At the DFT (HSE06) level, Ag3Ni2F7 (Cm) (start: HSE06) shows a HSE06 starting-point band gap for G0W0 of 3.08 eV. According to r2SCAN+rVV10, CsRbPtC2 (P-3m1) has a mass density of 5.35 g/cm^3, an energy relative to the most stable decomposition products of 8 meV atom⁻¹ and a cohesive energy (E_coh) of 4.77 eV per atom. According to PBEsol, the thallium mercury cadmium telluride Tl2Hg2CdTe4 (#5) has a mass density of 8.42 g/cm^3. At the HSE06 level, Br2I3Ta (#194) shows a calculated E_gap of 2.73 eV. According to r2SCAN+rVV10, the sodium cadmium selenide Na2CdSe2 (#164) has a net magnetization of 0.00 Bohr magnetons per atom. According to r²SCAN, B2Ca5Li2N6 (#10) has a mass density of 2.61 g/cm^3, an energy relative to the most stable decomposition products of 51 meV atom⁻¹ and a cohesive energy (E_coh) of 4.75 eV per atom. According to r²SCAN, CaCu2O2 (I-42d) has a mass density of 4.34 g/cm^3, an energy relative to the most stable decomposition products of 105 meV atom⁻¹ and a cohesive energy (E_coh) of 4.61 eV per atom. At the r2SCAN+rVV10 level, the thallium manganese aluminum oxide TlMn3AlO8 (#166) (remark: the magnetic order is undecided) shows a net magnetization of 0.69 Bohr magnetons per atom. According to r²SCAN, norbergite-type BFe3O6 has a mass density of 4.79 g/cm^3, an energy relative to the most stable decomposition products of -1 meV atom⁻¹ and a cohesive energy (E_coh) of 5.63 eV per atom. According to r²SCAN, AgBiO3 (R-3) has a volume per atom of 14.7 Å³ per atom. As measured, AgBiO3 (R-3) has a volume of 14.81 Å³/atom (diffraction). According to r²SCAN, GaLiO6Si2 (#9) has a mass density of 2.25 g/cm^3 and a cohesive energy (E_coh) of 5.69 eV per atom. At the PBE level, NaCa2IO6 (P21/c) shows a net magnetization of 0.00 Bohr magnetons per atom. At the r2SCAN+rVV10 level, Ag2LiPS4 (#23) shows a mass density of 4.04 g/cm^3, an energy relative to the most stable decomposition products of 21 meV atom⁻¹ and a cohesive energy (E_coh) of 3.48 eV per atom. At the r²SCAN level, the calcium ruthenium boride CaRuB2 (#62) shows a net magnetization of 0.00 Bohr magnetons per atom. At the r2SCAN+U+rVV10 level, CrVTeBr3 (Pm) shows a mass density of 5.14 g/cm^3 and a DOS at EF of 0.082 per eV per atom. According to r²SCAN, As2Cr3O2Sr2 (#139) has a net magnetization of 0.00 Bohr magnetons per atom. At the r²SCAN level, SnBi2 intermetallic (#164) shows a net magnetization of 0.00 Bohr magnetons per atom. According to r²SCAN, F3Li7O2 (#156) has a volume per atom of 8.9 Å³ per atom. According to r²SCAN, CeF2O (#14) has a volume per atom of 12.8 Å³ per atom. At the PBEsol+DMFT at 600 K level, RbFeMo2O8 (P-3m1) shows a magnetic-ion contribution to the states at the poorer edge of that gap of 3 %. At the r2SCAN+U fit to orders level, Mn2O3 (manganic oxide) (#60) (transition: Néel) shows a Weiss constant from a fit to ordered spin states of 34 K, a magnon bandwidth W from a fit to the energies of magnetic configurations of 30 meV and a magnon velocity from energy mapping of 4.5 km s⁻¹. In experiments on Mn2O3 (γ, I41/amd), the Curie-Weiss temperature is -150 K (approximate). According to r²SCAN, the chromium zirconium tungsten oxide Cr2ZrWO8 (#3) has a volume per atom of 10.8 Å³ per atom. At the PBE level, Lu2NiSn6 intermetallic (#65) shows a bulk modulus of 64 GPa. According to HSE06, AlNaS4Si (#82) has a volume per atom of 23.9 Å³ per atom. According to r²SCAN, the copper indium molybdenum oxide CuInMo2O8 (#12) has a heat of formation of -1.83 eV per atom. According to PBEsol, harmonic, the rubidium copper zirconium sulfide Rb2Cu2ZrS4 (#132) (element: Cu) has a lowest Γ-point optical phonon frequency (PBEsol, negative if imaginary) of 37 cm⁻¹, a highest zone-centre vibrational frequency in PBEsol neglecting LO–TO splitting of 404 cm⁻¹, a minimum phonon wavenumber over wave vectors that double the unit cell (DFT-PBEsol, negative when imaginary) of 22 cm⁻¹, a most negative phonon frequency (PBEsol, 0 if no imaginary modes) of 0 cm⁻¹, a maximum phonon frequency (PBEsol) of 416 cm⁻¹ and a ⟨ωph⟩ from PBEsol of 167 cm⁻¹. At the r²SCAN level, Lu4O5S (#15) shows a volume per atom of 14.2 Å³ per atom. At the r2SCAN+rVV10 level, the cesium protactinium fluoride Cs2PaF7 (#67) shows a calculated E_gap of 4.77 eV. At the r²SCAN level, the titanium rhodium hydride TiRh3H (#221) shows a heat of formation of -0.57 eV per atom. According to HSE06, CuZn2AlPo4 (Pmn21) has a calculated direct gap Eg^dir of 0.56 eV. At the r2SCAN+D4, harmonic level, AuCl (aurous chloride) (#67) shows a r2SCAN frequency of the lowest optical mode at Γ (negative values denote imaginary frequencies) of 64 cm⁻¹, a largest vibrational wavenumber at the Brillouin-zone centre (r2SCAN, LO shift omitted) of 321 cm⁻¹, a DFT (r2SCAN) frequency of the lowest-lying period-doubling lattice mode (imaginary taken as negative) of 21 cm⁻¹, a r²SCAN minimum phonon frequency (negative if imaginary, otherwise set to 0) of 0 cm⁻¹, a highest frequency in the r²SCAN phonon dispersion of 335 cm⁻¹ and a ⟨ωph⟩ (r2SCAN) of 136 cm⁻¹. At the PBE force theorem level, the lithium magnesium manganese oxide LiMgMn6O8 (#225) (transition: Curie) shows a Curie–Weiss temperature from the magnetic force theorem of -978 K.